First-principles data

B1 magnesium telluride (+1% uniaxial strain along [111]) was studied in r2SCAN+D3(BJ)+SOC, where its strain energy per atom equals 0.685 meV/atom and its uniaxial stress (+ tensile, − compressive) equals 0.854 GPa.
Ni3Fe [C2/m, No. 12] was studied in DFT (PBE), where its shortest Fe nearest-neighbour distance equals 2.499 Å and its maximum first-shell bond length around iron equals 2.508 Å.
TaPd [P4/nmm, No. 129] was studied in DFT-LDA, where its computed energy band gap equals 0.0 eV.
In2AlP2As [P3m1, No. 156] (+3% biaxial strain in the (0001) plane) was studied in AM05, where its conduction-band effective mass equals 0.04 mₑ.
CsSnClI2 [Pmmm, No. 47] was studied in DFT (PBE), where its B_0 equals 15 GPa.
Within PBE+D4, Cu2BiSbTe4 [P2_1/m, No. 11] (remark: doubtful: the gap is so narrow that the bands may be crossed or inverted) is found to have a computed energy band gap of 0.1 eV.
vacancy-ordered double perovskite cesium chlorostannate (-1% biaxial strain in the (001) plane) was studied in CHGNet 0.3.0 (machine-learned potential), where its volume equals 35 Å³/atom. As measured, unstrained Cs2SnCl6 (Fm-3m) has a volume of 30.78 Å³/atom (diffraction).
LiAgTaNbO6 [R3] (on the lattice of NaLiTaNbO6) was studied in r2SCAN meta-GGA, where its computed lowest direct band-gap energy E_dir equals 2.352 eV.